Computed values

Compound  Space group  Case  experiment  Theory  Calculated smallest direct gap [eV]
ordered Mg₀.₅Zn₀.₅O  R-3m  uniaxial strain ∥ [0001]: +1.6%  Mg0.5Zn0.5O (alloy, P63mc): band gap = 4.5 eV (film)  HSE06 hybrid DFT  3.953
AlIn₃P₃Sb  Cm  fixed Ga₃AlP₃Sb cell  -  r²SCAN+D3(BJ)  0.977